First-principles data

According to Stillinger-Weber (force field), Hg5S2Se2Te [R3m] (remark: without LO-TO splitting) has a highest zone-center phonon frequency of 334 cm⁻¹. According to PET-OMat-S (machine-learned potential), epsilon-dititanium nitride [P42/mnm] (-0.75% uniaxial strain along [110]) (remark: without LO-TO splitting) has a highest zone-center phonon frequency of 635 cm⁻¹. At the DFT (r2SCAN) level, Cu1 H2 Zr2 [I4/mmm] (on the lattice of Zr2PdH2) (remark: without LO-TO splitting) shows a highest zone-center phonon frequency of 1158 cm⁻¹. According to GFN1-xTB (tight binding), C2GeSi9 [P3m1] (remark: without LO-TO splitting) has a highest zone-center phonon frequency of 657 cm⁻¹. According to r²SCAN+D3(BJ), Ir1 Se4 Sn1 [C2/m] (remark: without LO-TO splitting) has a highest zone-center phonon frequency of 219 cm⁻¹. At the r²SCAN+rVV10 level, Cd1 Pb3 S1 Se3 [Imm2] (remark: without LO-TO splitting) shows a highest zone-center phonon frequency of 219 cm⁻¹. At the hybrid DFT (HSE06) level, Co1 Ti2 [I4/mcm] (on the lattice of Zr2Co) (remark: without LO-TO splitting) shows a highest zone-center phonon frequency of 229 cm⁻¹. At the rVV10 level, Ga1 Se3 Sn1 [P-31m] (remark: without LO-TO splitting) shows a highest zone-center phonon frequency of 217 cm⁻¹. According to DFT-PBEsol, Zn5S4Te [P3m1] (-3% uniaxial strain along [1-100], other dimensions held) (remark: without LO-TO splitting) has a highest zone-center phonon frequency of 348 cm⁻¹. At the hybrid DFT (HSE06) level, Ba2 Mn2 O8 Sr1 [R-3m] (-1.5% biaxial strain in the (0001) plane) (remark: without LO-TO splitting) shows a highest zone-center phonon frequency of 895 cm⁻¹. Experiment gives unstrained La2O3 (P-3m1) a highest zone-centre phonon of 408 cm⁻¹ (single crystal, Raman spectroscopy). According to DFT-PBEsol, hexagonal lanthanum oxide (+1.6% biaxial strain in the (10-10) plane) (remark: without LO-TO splitting) has a highest zone-center phonon frequency of 435 cm⁻¹. At the r²SCAN+D3(BJ) level, Sn3S2Se4 [P3m1] (+1% uniaxial strain along [0001], other dimensions held) (remark: without LO-TO splitting) shows a highest zone-center phonon frequency of 325 cm⁻¹. At the MACE-MPA-0+D3(BJ) (machine-learned potential) level, As1 In4 P1 Sb2 [I-4] (remark: without LO-TO splitting) shows a highest zone-center phonon frequency of 310 cm⁻¹. According to DFT (r2SCAN), La4 O4 Pb3 Zr1 [I4mm] (remark: without LO-TO splitting) has a highest zone-center phonon frequency of 507 cm⁻¹. At the DFT-PBEsol level, CuAu-ordered CuInTe2 [P-4m2] (remark: without LO-TO splitting) shows a highest zone-center phonon frequency of 177 cm⁻¹. At the SevenNet-l3i5 (machine-learned potential) level, B1 Mg1 N2 Na1 [I-4m2] (remark: without LO-TO splitting) shows a highest zone-center phonon frequency of 1671 cm⁻¹.